Computed values

Calculations on 3C-SiC (space group F-43m) (at 9 GPa) with Tersoff (force field) yield a volume of 10.0 Å³/atom. Experimentally, SiC (F-43m) at ambient pressure has a volume of 10.35 Å³/atom (diffraction).